Q: What does PBEsol give for YScInN3 in Cm?
A: The volume is 12.7 Å³ per atom.

Q: What does PBE give for CrB-type yttrium monosilicide in Cmcm?
A: The volume is 21.7 Å³ per atom.

Task: estimate the SevenNet-l3i5+D3(BJ) (machine-learned potential) result for tetragonal barium titanate.
Answer: volume 13.1 Å³ per atom
Measurements on it find a volume of 12.86 Å³/atom (diffraction).

Task: estimate the r2SCAN result for SeSn2Te in P4/mmm.
Answer: volume 29.9 Å³ per atom

Task: estimate the r2SCAN result for Mo2Nb2W in R-3m.
Answer: volume 16.6 Å³ per atom

Q: What does PET-MAD-S 1.6 (machine-learned potential) give for SiSe2 (silicon diselenide) in P63/mmc?
A: The volume is 48.2 Å³ per atom.
In experiments on SiSe2 (Ibam), the volume is 28.28 Å³/atom (diffraction).

Task: estimate the PBEsol result for C2Ge8SiSn in Cm (-1.6% biaxial strain in the (010) plane).
Answer: volume 19.1 Å³ per atom

Q: What does LDA give for MoN2Nb in P-3m1?
A: The volume is 10.1 Å³ per atom.

Task: estimate the PET-MAD-S 1.6 (machine-learned potential) result for β-tin germanium.
Answer: volume 18.7 Å³ per atom
Experiment gives Ge (Fd-3m) a volume of 22.64 Å³/atom (298 K, diffraction).

Task: estimate the rev-vdW-DF2 result for Na4Br3Cl in Pm-3m (at 1.5 GPa).
Answer: volume 23.8 Å³ per atom

Task: estimate the GFN1-xTB (tight binding) result for Ge11Sn5 in Pmm2.
Answer: volume 26.6 Å³ per atom

Task: estimate the r2SCAN result for InAsAl2N4 in P-42m.
Answer: volume 12.8 Å³ per atom

Q: What does PET-OMat-S (machine-learned potential) give for CNb2Si in R-3m?
A: The volume is 14.4 Å³ per atom.

Q: What does GFN1-xTB (tight binding) give for CoIrNi2Si4 in Pm (+3% biaxial strain in the (001) plane) (remark: doubtful: it relaxed to a cell whose proportions differ from the given one's by over 8%)?
A: The volume is 14.2 Å³ per atom.

Task: estimate the r2SCAN result for wurtzite indium antimonide in P63mc (-1.5% uniaxial strain along [1-100]).
Answer: volume 35.0 Å³ per atom
Measurements on unstrained InSb (F-43m) find a volume of 33.98 Å³/atom (diffraction).

Task: estimate the PET-OMAD-S+D3(BJ) (machine-learned potential) result for S3SeSn2 in P2/m.
Answer: volume 21.7 Å³ per atom